Computed values

When YN (Fm-3m) is measured, the smallest direct gap is 1.45 eV (powder, optical absorption edge). When rock-salt YN [Fm-3m] is calculated with PBEsol (remark: doubtful: the gap is so narrow that the bands may be crossed or inverted), the calculated smallest valence-to-conduction band gap at the same k-point is 0.445 eV. When HfZrSn2Se8 [C2] (-2% biaxial strain in the (010) plane) is calculated with r2SCAN, the calculated smallest valence-to-conduction band gap at the same k-point is 1.099 eV.